As measured, unstrained NiFe (alloy, Fm-3m) has an ordered moment of 2.6 μB (for Fe, neutron diffuse scattering). With DFT (r2SCAN), we obtain for tetrataenite (NiFe) (+1.8% shear strain between [110] and [001]) a mean density of states in a window of roughly ±0.2 eV centred on EF of 0.591 states/eV per atom, a mean carrier speed at the Fermi energy of 5.288 10⁵ m/s, a DOS spin polarization near EF of -56.73 %, a maximum site-projected spin moment of 2.910 μ_B, a strain energy Es of 1.262 meV atom⁻¹ and a τ of 2.096 GPa. Calculations on Pt₂GeSi (Pmm2) (on the lattice of Ni2GeSi) with MS2 yield a mean density of states in a window of roughly ±0.2 eV centred on EF of 0.100 states/eV per atom.